| Compound | Symmetry | Theory | Cell volume per atom [A^3/atom] | observed |
|---|---|---|---|---|
| Gd2Mo4O15 | P21/c | r2SCAN+U | 15.9 | Gd2Mo4O15 (P-1): volume = 15.09 Å³/atom (296 K, diffraction) |
| trigonal CaMgZnAs₂ | P3m1 | DFT (r2SCAN) | 22.0 | - |